Computed values

compound	symmetry	system	measured	theory	remark	result
Ta2ScAlO8	P2	-	-	HSE	-	computed band-gap energy 5.19 eV
HgZnS2	P3m1	-	-	GGA-PBEsol	-	computed lowest direct band-gap energy E_dir 0.386 eV
GaRhLi2	F-43m	+3% biaxial strain in the (001) plane	-	GGA-PBE	-	near-Fermi-level density of states (DOS, window half-width ≈ 0.2 eV) 0.334 states/eV per atom; mean carrier speed at the Fermi energy 7.520 10⁵ m/s
Co5CuTe8	F-43m	-	-	vdW-DF-C09	-	atomic volume 21.2 Å³ per atom
Cs2ZnS2	Ibam	+4.5% biaxial strain in the (001) plane	-	LDA	-	computed band-gap energy 2.41 eV
Ni5Pd4Fe2Mn	Pmm2	+2.4% biaxial strain in the (100) plane, other dimensions held	-	GGA-PBEsol	-	net magnetization 1.18 μB/atom
ordered MnS0.5Te0.5	P3m1	on the lattice of Cd2STe	-	GGA-PBEsol	doubtful	near-Fermi-level density of states (DOS, window half-width ≈ 0.2 eV) 0.286 states/eV per atom; spin polarisation of the electronic states near the Fermi level -41.94 %
ordered CrSe0.5Te0.5	Pmn2_1	-	-	GGA-PBEsol	-	a-axis lattice constant 3.881 Å; cell parameter along the b axis 6.048 Å; c-axis length 6.581 Å; mass per unit volume 6.676 g/cc; mean distance to the closest neighbouring atom 2.631 Å; minimum first-shell coordination distance d_min of Se 2.591 Å
3R-AgScO2	-	-	optical gap = 3.8 eV (powder, diffuse reflectance)	optB88-vdW	-	computed band-gap energy 2.07 eV
TaPtSe4	P2/m	-	-	RPBE	-	near-Fermi-level density of states (DOS, window half-width ≈ 0.2 eV) 0.540 states/eV per atom
SnCaSr	Pnma	-	a = 8.421, b = 5.168, c = 9.685 Å (single crystal, single-crystal X-ray diffraction, on the paper's own axes)	GGA-PBEsol	-	mass per unit volume 4.037 g/cc; mean distance to the closest neighbouring atom 3.254 Å; a-axis lattice constant 8.302 Å; cell parameter along the b axis 5.132 Å; c-axis length 9.516 Å; avg. NN distance at the Sn site (9 neighbors) 3.412 Å
spinel CdCr2S4	Fd-3m	spins ferromagnetic	CdCr2S4 (Fd-3m): volume = 19.05 Å³/atom (diffraction)	vdW-DF-cx	-	atomic volume 18.9 Å³ per atom
ordered Sn0.5Si0.5C	P3m1	-	-	HSE06@PBE	-	computed lowest direct band-gap energy E_dir 2.940 eV
Pt2Zr2SSe7	P3m1	-	-	GFN1-xTB (tight binding)	doubtful: it relaxed to a cell whose proportions differ from the given one's by over 8%; without LO-TO splitting	top zone-centre optical mode 257 cm-1
CuAuCs2O2	C2/m	-	-	GGA-PBEsol	without LO-TO splitting	top zone-centre optical mode 604 cm-1
ilmenite TiMgO3	-	-	volume = 10.25 Å³/atom (diffraction)	LDA	-	atomic volume 9.9 Å³ per atom